Calculated properties

1. Cs4Ag2PBi in Amm2: MACE-MPA-0 (machine-learned potential) (remark: without LO-TO splitting) highest zone-center phonon 278 cm-1
2. Na3Sr3Sb2Bi in P-62m: DFT (r2SCAN) (remark: without LO-TO splitting) highest zone-center phonon 198 cm-1
3. C14N2H6SeS in P1: r²SCAN+D3(BJ) (remark: without LO-TO splitting) highest zone-center phonon 3212 cm-1
4. Ti8MoWNi6 in I4/mmm: MACE-MPA-0 (machine-learned potential) (remark: without LO-TO splitting) highest zone-center phonon 280 cm-1
5. MnRh5Ag2 in I4/mmm: DFT (PBEsol) (remark: not the ground state; without LO-TO splitting) highest zone-center phonon 257 cm-1
6. MgAl2GeO6 in R3: SevenNet-l3i5 (machine-learned potential) (remark: without LO-TO splitting) highest zone-center phonon 704 cm-1
7. Ru2CuAl4 in I4/mmm: PET-OMat-S (machine-learned potential) (remark: without LO-TO splitting) highest zone-center phonon 376 cm-1
8. MoCo4Cu in I422: EAM (force field) (remark: without LO-TO splitting) highest zone-center phonon 354 cm-1
9. Mg4Ge3Se5Te2 in R3m: SevenNet-l3i5 (machine-learned potential) (remark: without LO-TO splitting) highest zone-center phonon 251 cm-1
10. KHfS2 in R-3m: PET-OMAD-S (machine-learned potential) (remark: without LO-TO splitting) highest zone-center phonon 327 cm-1
11. Pb2Mg2SSe3 in P4mm: PET-OMAD-S (machine-learned potential) (remark: without LO-TO splitting) highest zone-center phonon 260 cm-1
12. Rh4Zn3As in I4/mmm: DFT (PBEsol) (remark: without LO-TO splitting) highest zone-center phonon 255 cm-1
13. zinc-blende SiSn: DFT (PBEsol) (remark: without LO-TO splitting) highest zone-center phonon 343 cm-1
14. Pb4GeSe3Te2 in R-3m: PET-OMat-S (machine-learned potential) (remark: without LO-TO splitting) highest zone-center phonon 154 cm-1
15. Mg4La4CdAg3In4 in P-43m: PET-OMat-S (machine-learned potential) (remark: without LO-TO splitting) highest zone-center phonon 182 cm-1
16. PbSi8C in R3m: hybrid DFT (HSE06) (remark: without LO-TO splitting) highest zone-center phonon 754 cm-1
17. InAlSe3 in Cmc21: PET-OMAD-S+D3(BJ) (machine-learned potential) (remark: without LO-TO splitting) highest zone-center phonon 399 cm-1
18. UCo2Ni2Pb in Imm2: MACE-MPA-0 (machine-learned potential) (remark: without LO-TO splitting) highest zone-center phonon 245 cm-1
19. HfAuF6 in R-3: SevenNet-0 (machine-learned potential) (remark: without LO-TO splitting) highest zone-center phonon 606 cm-1
20. Ag2PtF6 in P-3m1: PET-MAD-S 1.6 (machine-learned potential) (remark: without LO-TO splitting) highest zone-center phonon 568 cm-1
21. MgCdS2 in P3m1, using the MgZnS2 cell parameters: DFT (LDA) (remark: without LO-TO splitting) highest zone-center phonon 422 cm-1
22. Al7PBi2Sb4 in R3m: PET-OMAD-S (machine-learned potential) (remark: without LO-TO splitting) highest zone-center phonon 412 cm-1
23. rosiaite-type PbSb2O6, +1.5% axial strain along [1-100] at fixed cross-section: DFT (PBEsol) (remark: without LO-TO splitting) highest zone-center phonon 629 cm-1
24. CClN in Pmmn, at 1.5 gigapascals: PBEsol+D3(BJ) (remark: without LO-TO splitting) highest zone-center phonon 2201 cm-1 [lab value: CClN (Pmmn) at ambient pressure: highest zone-centre phonon = 2210 cm⁻¹ (polycrystal, 78 K, Raman)]